First-principles data

(100) Ag2GeS3 surface (Imm2), 7.6 Å thick film | HSE06 | calculated energy band gap 2.4 eV; vs experimental value: bulk Ag2GeS3 (Cmc21): band gap = 1.98 eV (optical absorption edge)
(100) CrAsTe surface (Pca21), 9.4 Å thick film | LDA (remark: doubtful: the gap is so narrow that the bands may be crossed or inverted) | calculated energy band gap 0.0 eV
(100) LiRaAgAs2 surface (I-4m2), 6.9 Å thick film | HISS | calculated energy band gap 0.0 eV
(110) Nb5V surface (C2/m), 12.2 Å thick film | HISS+SOC | calculated energy band gap 0.0 eV
K2PdS2 (Cmc21) | HSE06 | calculated energy band gap 2.3 eV
V4AuAlB2 (Amm2) | LDA | calculated energy band gap 0.0 eV
Ba4Sr2Ca3 (C2/m), (010) surface, 4.7 Å film | r2SCAN | calculated energy band gap 0.0 eV
(100) RhCoP surface (P4/nmm), 3.5 Å thick film | HSE06 | calculated energy band gap 0.0 eV
V4N5 (I4/m) | TASK | calculated energy band gap 0.0 eV
K4ZnP2 (R-3m) | B3LYP | calculated energy band gap 2.1 eV
MgNbRuAl (F-43m), (110) surface, 4.4 Å film | WC | calculated energy band gap 0.0 eV
RhCo3 (Pm-3m) | PBEsol+SOC | calculated energy band gap 0.0 eV